DFT results

r²SCAN predicts that FrNa2AsSe4 in I-42m, tetragonal has a mean electron mass of 0.81 electron masses.
r²SCAN gives CuHg2GaTeS3 in Cm, monoclinic an energy of formation of -0.39 eV per atom.
HSE06 predicts that wurtz-kesterite Ag2ZnSiS4 (-1% uniaxial strain along [001]) has a longest distance from Ag to its first shell of neighbours of 2.625 Å and a mean transverse strain of 0.348 %.
LDA predicts that YScAlN3 in P3m1 (remark: doubtful: it includes the strain energy of another functional's geometry) has an energy of formation of -1.82 eV per atom.
HSE06 predicts that gamma′-Ni3Al in Pm-3m (+2.4% biaxial strain in the (110) plane) has a density of states within about 0.2 eV of the Fermi level of 0.236 states/eV per atom, a spin polarisation near the Fermi level of 19.72 %, a largest spin moment on one atom of 0.557 μB, an energy relative to the unstrained cell of 14.04 meV/atom and a mean in-plane stress, positive in tension of 8.091 GPa. As measured, unstrained Ni3Al (cubic Cu3Au type (L1_2), Pm-3m) has an ordered moment of 0.075 μB (for Ni, magnetisation).
PBEsol gives TiGeO4 in I-4m2, tetragonal (-3.6% biaxial strain in the (110) plane, other dimensions held) a lowest optical phonon at the zone centre (negative if imaginary) of 183.3 cm⁻¹, a mean electronic relative permittivity of 5.205 and a long-wavelength refractive index (mean over directions) of 2.281.
r²SCAN gives Pb4Se3Te in R3m, rhombohedral (remark: without LO-TO splitting) a top optical phonon of 170 cm⁻¹.
OFR2 predicts that TaHf2W3 in P4/mmm, tetragonal has an energy of formation of 0.10 eV per atom.
HSE06 gives Th4N4Br3Cl in I4mm, tetragonal a calculated band gap of 3.75 eV.
PET-OMat-S+D3(BJ) (machine-learned potential) gives MgZnSeS in Pna2_1, orthorhombic a volume of 22.5 Å³ per atom.
PET-OMAD-S (machine-learned potential) gives Mg5ZnO6 in P-6m2, hexagonal (+2% biaxial strain in the (11-20) plane) an energy relative to the unstrained cell of 4.766 meV/atom and a mean in-plane stress, positive in tension of 3.454 GPa.
r²SCAN predicts that ZrNiCuAl in F-43m has a volume of 14.5 Å³ per atom.